First-principles data

compound	symmetry	case	method	theoretical E_g [eV]	observed
orthorhombic Lu2S3 (lutetium(III) sulfide)	Pnma	+1% uniaxial strain along [001]	TM	0.76	unstrained Lu2S3 (R-3c): band gap 3.2 eV
trigonal InGaP2	P3m1	+3% biaxial strain in the (0001) plane, other dimensions held	r2SCAN-L	0.52	InGaP2 (phase not stated): band gap 1.83 eV (p-type layer in tandem cell)
tetragonal Ba3ZnP2O	P4/mmm	at 4.5 GPa	ωB97X	5.53	-
cubic Pt7Ni	Fm-3m	-2% uniaxial strain along [111]	r²SCAN	0.00	-
rhombohedral CdBeSeTe	R3m	-	HSE	1.28	-
PBr5	P4/nmm	-	HSE06+D3(BJ)	0.76	-
monoclinic V2MoO8	C2/m	at 4 GPa	GGA-PBEsol	0.00	-
triclinic CuV2O6 (copper metavanadate)	P-1	+2% uniaxial strain along [001]	PBEsol+DMFT	2.02	-
orthorhombic Al2O3 (aluminum oxide)	Pnma	-	DD-RSH-CAM	7.75	Al2O3 (sapphire, R-3c): band gap 9.0 eV (300 K)
MgY2	I4/mmm	on the lattice of MgLa2	HSE	0.00	-
ZnSb2O6	P-31m	-	DFT-LDA	1.74	ZnSb2O6 (P42/mnm): band gap 3.35 eV (powder, UV-vis diffuse reflectance)
hexagonal strontium nickelate	P6_3/mmc	-	WC	1.08	-